First-principles data

Compound  Space group  Case  Theory  Remark  Atomic volume [A^3/atom]  experiment
Co6Cu  R-3m  +2% biaxial strain in the (0001) plane  MEAM (force field)  -  11  -
O$_{7}$Si$_{2}$SnZn  C2, no. 5  -  r²SCAN  -  11  -
GeO$_{6}$Si$_{2}$  C222, no. 21  under uniaxial strain of +0.5% in the [001] direction  GGA-PBE  -  15  -
β′-AgZn  -  under uniaxial strain of +2% in the [111] direction  GGA-PBEsol  -  15  unstrained AgZn (Pm-3m): volume 15.72 Å³/atom (diffraction)
KBi2  Fd-3m  -  WC  -  35  -
Pd5InAs  P4/mmm  +3% biaxial strain in the (001) plane  PET-MAD-S 1.6 (machine-learned potential)  -  17  -
CdTe$_{2}$Zn  R3m, no. 160  -  GGA-PBEsol  -  31  -
3C-SiC  F-43m  -  SCAN  -  10  volume 10.35 Å³/atom (diffraction)
CdZnW2O8  P2  +3% uniaxial strain along [010]  GGA-PBEsol  -  12  -
ilmenite-type SnMnO3  R-3  at 5 GPa  rigid-ion Morse (force field)  -  12  SnMnO3 (R-3) at ambient pressure: volume 12.02 Å³/atom (diffraction)
MoO$_{9}$W$_{2}$  Cmmm, no. 65  -  PET-MAD-S 1.6 (machine-learned potential)  -  15  -
Cd$_{3}$S$_{5}$SeZn$_{3}$  P3m1, no. 156  -  MACE-MPA-0 (machine-learned potential)  -  24  -
YAlBN3  P3m1  -  LDA  -  11  -
AlNi  R-3m  -  EAM (force field)  doubtful: it relaxed to a cell whose proportions differ from the given one's by over 8%  14  AlNi (Pm-3m): volume 11.96 Å³/atom (diffraction)
AsCrFeO$_{6}$Sr  R3, no. 146  -  PET-OMat-S (machine-learned potential)  -  12  -
IrNiRu$_{2}$  P2/m, no. 10  pressure: 5 GPa  GGA-PBE  -  13  -
FePd  Pm-3m  -  GGA-PBE  not the ground state  14  -
Ag$_{5}$Zr  F-43m, no. 216  -  PET-OMat-S (machine-learned potential)  -  19  -
Ag$_{5}$Au$_{3}$  Pm, no. 6  under uniaxial strain of +2% in the [100] direction  GGA-PBEsol  -  17  -
PtCo3Si4  Amm2  -  MACE-MPA-0 (machine-learned potential)  -  12  -
InIrPt$_{2}$  P4/mmm, no. 123  -  MACE-MPA-0 (machine-learned potential)  -  16  -
Ge  R-3m, no. 166  -  rev-vdW-DF2  -  24  Ge (Fd-3m): volume 22.64 Å³/atom (298 K, diffraction)
cubic perovskite CsI$_{3}$Sn  -  under uniaxial strain of +2.4% in the [111] direction  WC  -  47  unstrained CsI3Sn (Pnma): volume 43.59 Å³/atom (300 K, diffraction)
Al$_{3}$As$_{4}$Ga  Amm2, no. 38  under uniaxial strain of +3% in the [100] direction  CHGNet 0.3.0 (machine-learned potential)  -  24  -